Crystal, Symmetry, Case, Method, Remark, Cell volume per atom [Å3/atom], experiment
cubic BaTiO3, "Pm-3m, No. 221", -1.2% [110] uniaxial strain, PET-OMat-S (machine-learned potential), -, 13.0, "unstrained BaTiO3 (Pm-3m): volume 13.14 Å³/atom (298 K, diffraction)"
Zn2NiO3, P-3m1, -, PET-OMat-S (machine-learned potential), -, 9.9, -
C4 Si1 Zr3, "P-43m, No. 215", -, SevenNet-l3i5 (machine-learned potential), -, 15.3, -
C3 Si2 Zr1, "P6_3mc, No. 186", -, PET-MAD-S 1.6 (machine-learned potential), -, 12.3, -
Cu1 Zr1, "Pm-3m, No. 221", -1.6% [110] uniaxial strain, GGA-PBEsol, -, 16.7, -
Mg1 O3 Zn2, "Cm, No. 8", -, RPBE, -, 12.8, -
Mo3 P1, "I-42m, No. 121", "(001) biaxial strain, ε = -3.6%", PET-OMat-S (machine-learned potential), -, 14.2, "unstrained Mo3 P1 (I-42m): volume 14.46 Å³/atom (173 K, diffraction)"
Hf1 O6 Sn1 Sr1 Ti1, "F-43m, No. 216", -, GGA-PBE, -, 13.2, -
O4 Ti1 V1, "P-42_1m, No. 113", +1.5% [110] uniaxial strain, GGA-PBEsol, -, 10.1, -
Na2 O1, "Pn-3m, No. 224", -, GGA-PBE, -, 21.9, Na2 O1 (Fm-3m): volume 14.25 Å³/atom (diffraction)
Ca1 O3 Ti1, "R-3, No. 148", -, GGA-PBEsol, -, 12.0, "Ca1 O3 Ti1 (Pnma): volume 11.17 Å³/atom (298 K, diffraction)"
Au2 Ni1 O4 Sc1, "P-3m1, No. 164", -, GGA-PBE, not the ground state, 13.0, -
Ag3 Fe2 Ni3, "P4mm, No. 99", -, EAM (force field), doubtful: it relaxed to a cell whose proportions differ from the given one's by over 8%, 13.8, -
Hf1 N3 Ta2, "P-3m1, No. 164", -, SevenNet-0 (machine-learned potential), -, 11.1, -
B20 PtAl, -, -, r²SCAN, -, 14.5, -
δ-WN, "P-6m2, No. 187", -, GGA-PBEsol, -, 10.1, volume 10.23 Å³/atom (diffraction)
L12 LaSn3, -, +2.25% [001] uniaxial strain, PET-MAD-S 1.6 (machine-learned potential), -, 27.4, unstrained LaSn3 (Pm-3m): volume 27.34 Å³/atom (diffraction)
I1 S1 Sb1, "Pnma, No. 62", -, LDA, -, 27.1, volume 29.73 Å³/atom (diffraction)
Mo1 N5 Nb2 Ti2, "Cm, No. 8", -, PET-OMAD-S (machine-learned potential), -, 9.9, -
Ge1 N8 Si3 Sn2, "Pm, No. 6", +2.4% [001] uniaxial strain, SevenNet-0 (machine-learned potential), -, 12.9, -
hexagonal CdTe, -, P = 1.5 GPa, PET-OMat-S (machine-learned potential), -, 35.0, CdTe (F-43m) at ambient pressure: volume 34.01 Å³/atom (diffraction)
lithium niobate-type ZnGeO3, -, "(10-10) biaxial strain, ε = -2%", rigid-ion Morse (force field), -, 9.2, -
Ge3 Pd8 Si5, "Cm, No. 8", -, GGA-PBEsol, -, 15.0, -
Si2 W1, "P4/mmm, No. 123", -, r²SCAN, -, 15.8, Si2 W1 (I4/mmm): volume 13.48 Å³/atom (diffraction)
Al1 Ga1 In2 Sb4, "R3m, No. 160", -, GGA-PBEsol, -, 31.8, -
Cd1 Hg4 In1 Sr2, "R-3m, No. 166", +0.8% [1-100] uniaxial strain, vdW-DF-cx, -, 24.8, -
Br3 Ca1 Rb1, "Pm-3m, No. 221", -, GGA-PBEsol, -, 35.6, -
cubic BaZrO3, "Pm-3m, No. 221", "(111) biaxial strain, ε = -2%", GGA-PBEsol, -, 14.3, unstrained BaZrO3 (Pm-3m): volume 14.73 Å³/atom (diffraction)
Al2 B1 Ga1 N4, "Pm, No. 6", -, PET-MAD-S 1.6 (machine-learned potential), -, 9.4, -
TaTe2, P63/mmc, -, PBE+D3(BJ), -, 25.3, TaTe2 (C2/m): volume 26.32 Å³/atom (diffraction)
In2Ge2O7, Fd-3m, +1.2% uniaxial strain along [111], GGA-PBE, -, 10.9, unstrained In2Ge2O7 (C2/m): volume 12.54 Å³/atom (diffraction)
Al1 Co1 Pt1 Ti1, "Pmmm, No. 47", "(001) biaxial strain, ε = -0.8%", MACE-MPA-0 (machine-learned potential), -, 13.7, -